Calculations on Pb2Lu2ZnW2O12 (R-3) with MACE-MPA-0+D3(BJ) (machine-learned potential) (remark: without LO-TO splitting) yield a maximum zone-center phonon frequency (no LO-TO splitting) of 792 1/cm.
With MACE-MPA-0 (machine-learned potential), we obtain for FeIr2Al4 (I4/mmm) (remark: without LO-TO splitting) a maximum zone-center phonon frequency (no LO-TO splitting) of 372 1/cm.
With MACE-MPA-0 (machine-learned potential), we obtain for ordered CaMg0.5Hg0.5Sb2 (I-4m2) (remark: without LO-TO splitting) a maximum zone-center phonon frequency (no LO-TO splitting) of 210 1/cm.
Calculations on Cs4CrTe4 (I-42m) with MACE-MPA-0+D3(BJ) (machine-learned potential) (remark: without LO-TO splitting) yield a maximum zone-center phonon frequency (no LO-TO splitting) of 267 1/cm.
Calculations on CoNiS3 (R-3) with PBEsol (remark: without LO-TO splitting) yield a maximum zone-center phonon frequency (no LO-TO splitting) of 407 1/cm.
With BEEF-vdW, we obtain for TaRuCo2 (P4/mmm) (remark: without LO-TO splitting) a maximum zone-center phonon frequency (no LO-TO splitting) of 236 1/cm.
Calculations on LaNi4Ag (F-43m) with HSE06 (remark: without LO-TO splitting) yield a maximum zone-center phonon frequency (no LO-TO splitting) of 263 1/cm.
Calculations on FeCo2Ga (P4/mmm) with PET-OMat-S (machine-learned potential) (remark: without LO-TO splitting) yield a maximum zone-center phonon frequency (no LO-TO splitting) of 280 1/cm.
With LDA, we obtain for a sheet of As2Se3 (+2.4% biaxial strain in its plane) (remark: without LO-TO splitting) a maximum zone-center phonon frequency (no LO-TO splitting) of 255 1/cm.
With PBEsol, we obtain for rutile MgF2 (+2% biaxial strain in the (110) plane) (remark: without LO-TO splitting) a maximum zone-center phonon frequency (no LO-TO splitting) of 485 1/cm. Measurements on unstrained MgF2 (P42/mnm) find a highest zone-centre phonon of 515 cm⁻¹ (polarized Raman scattering at room temperature).
Calculations on TiCrAs2 (Pmc2_1) with PET-OMat-S (machine-learned potential) (remark: without LO-TO splitting) yield a maximum zone-center phonon frequency (no LO-TO splitting) of 303 1/cm.
Calculations on C20H8S2 (P2_1/c) with rVV10 (remark: without LO-TO splitting) yield a maximum zone-center phonon frequency (no LO-TO splitting) of 3112 1/cm.
Calculations on MgSnTe2 (P4/nmm) with PET-OMAD-S (machine-learned potential) (remark: without LO-TO splitting) yield a maximum zone-center phonon frequency (no LO-TO splitting) of 219 1/cm.
Calculations on V7Rh (Im-3m) with PBEsol (remark: without LO-TO splitting) yield a maximum zone-center phonon frequency (no LO-TO splitting) of 300 1/cm.
With MEAM (force field), we obtain for MnFe6 (C2/m) (remark: not the ground state; without LO-TO splitting) a maximum zone-center phonon frequency (no LO-TO splitting) of 237 1/cm.
Calculations on OsCoSn4 (I422) with PET-OMat-S (machine-learned potential) (remark: without LO-TO splitting) yield a maximum zone-center phonon frequency (no LO-TO splitting) of 197 1/cm.
Calculations on MgMnSi (P4/nmm) with r2SCAN (remark: doubtful; without LO-TO splitting) yield a maximum zone-center phonon frequency (no LO-TO splitting) of 359 1/cm.
Calculations on KSbBr4 (C2/m) with rev-vdW-DF2 (remark: without LO-TO splitting) yield a maximum zone-center phonon frequency (no LO-TO splitting) of 168 1/cm.
With r2SCAN, we obtain for tetragonal BaCu2S2 (+3.6% shear strain between [001] and [100]) (remark: doubtful: the differences between the cells may be largely numerical noise or rounding; without LO-TO splitting) a maximum zone-center phonon frequency (no LO-TO splitting) of 298 1/cm.
With SevenNet-0 (machine-learned potential), we obtain for Pt6Te5S (R32) (remark: without LO-TO splitting) a maximum zone-center phonon frequency (no LO-TO splitting) of 137 1/cm.
Calculations on Ni2CdZn2Se5 (I-4m2) with PET-OMat-S (machine-learned potential) (remark: without LO-TO splitting) yield a maximum zone-center phonon frequency (no LO-TO splitting) of 244 1/cm.
With PET-OMAD-S (machine-learned potential), we obtain for Ge5SnSe4Te2 (Pmm2) (remark: without LO-TO splitting) a maximum zone-center phonon frequency (no LO-TO splitting) of 142 1/cm.
Calculations on MgHg2Be2Te5 (I-4m2) with PBEsol (remark: without LO-TO splitting) yield a maximum zone-center phonon frequency (no LO-TO splitting) of 456 1/cm.
Calculations on BaSrAg2BiSb (Imm2) with SevenNet-0 (machine-learned potential) (remark: without LO-TO splitting) yield a maximum zone-center phonon frequency (no LO-TO splitting) of 123 1/cm.